Calculated properties

In the lab, Sr2Mg(BO3)2 (C2/m) shows an optical gap of 7.21 eV (single crystal, UV cut-off edge in transmission). Calculations on Sr2Mg(BO3)2 (C2/m) with PBE yield a calculated E_gap of 4.62 eV. With r2SCAN+rVV10, we obtain for Sb2O3 (P21/m) a G-modulus of 16.5 GPa and an elastic modulus of 40.4 GPa. Calculations on CsAg2F7 (Pmc21) with r²SCAN yield an E_form of -1.61 eV per atom. As measured, GeF2 (P212121) has a cohesive energy of 4.19 eV per atom (heats of formation). As measured, GeF2 (orthorhombic, P212121) has a density of 3.64 g/cm³ (298 K). With r2SCAN+rVV10, we obtain for GeF2 (P21/c) a crystallographic density D_x of 3.56 g/cm³, an energy above the lowest-energy combination of other phases of 109 meV/atom and an E_coh of 4.06 eV per atom. Calculations on LaICl2 (Cmcm) with HSE06 yield a calculated E_gap of 3.64 eV. Calculations on TiCoB (Pnma) with PBE yield a G-modulus of 127.5 GPa and an elastic modulus of 323 GPa. Calculations on LiScFe2P2 (Pmn21) with r²SCAN yield a magnetic moment of 0.00 μB per atom. With constrained RPA (on r2SCAN's bands without spin), we obtain for alpha-AgF2 (bands: r2scan) an on-site Coulomb repulsion U in the frontier d bands from constrained RPA of 2.7 eV, a U/W (cRPA, frontier d bands) of 1.57 and an energy needed to transfer an electron from one ion to another, normalized by its orbitals' broadening from hopping of 1.68. Calculations on VMo4AlC4 (P3m1) with r²SCAN yield a G-modulus of 118 GPa and an elastic modulus of 304 GPa. Calculations on V3B4 (Immm) with PBE yield a G-modulus of 235 GPa and an elastic modulus of 551 GPa. Calculations on WCl3 (R-3) (element: W) with PBEsol+U+V yield a mean Hubbard parameter U from linear-response calculations of 3.13 eV, a mean extended Hubbard parameter V for metal–ligand pairs (linear response) of 0.21 eV and a d character of the VBM (PBEsol+U+V) of 59 %. With r2SCAN+rVV10, we obtain for Ag3BiS2Cl2 (R-3m) a magnetic moment of 0.00 μB per atom. Calculations on AlCrSe3 (Pnma) with PBE yield an E_form of -0.71 eV per atom. With HSEsol, we obtain for KPbBr3 (Cmcm) a magnetic moment of 0.00 μB per atom. Calculations on MnTi3N4 (I4/mmm) with r²SCAN (remark: the magnetic order is undecided) yield a magnetic moment of 0.43 μB per atom. With mBJ, we obtain for ordered Hf0.5Zr0.5I3 (P-62m) a calculated difference between the lowest direct gap and the fundamental band gap in mBJ of 0.00 eV. Calculations on BiThTiTaO8 (I-4) with r²SCAN yield a crystallographic density D_x of 8.36 g/cm³, an energy above the lowest-energy combination of other phases of 51 meV/atom and an E_coh of 6.67 eV per atom. Calculations on Li4CoFe3O8 (P-4m2) with r2SCAN+U yield an E_form of -1.84 eV per atom. With r²SCAN, we obtain for Ce3B2N4 (Immm) (remark: the magnetic order is undecided) a magnitude of the spin polarization at the Fermi level of 0.0 %. Calculations on BaBe2As2 (P-3m1) with HSE06 yield a calculated E_g (direct) of 1.05 eV. With r²SCAN, we obtain for K3ReO2(CN)4 (P-1) a calculated E_gap of 2.84 eV. With PBE, we obtain for LiLaGe2 (Pnma) an E_form of -0.70 eV per atom. Calculations on LiFeP (P4/nmm) with r2SCAN+rVV10 yield a calculated E_gap of 0.00 eV. Calculations on Li3Yb3BiSb2 (P-62m) with r²SCAN yield a magnetic moment of 0.00 μB per atom.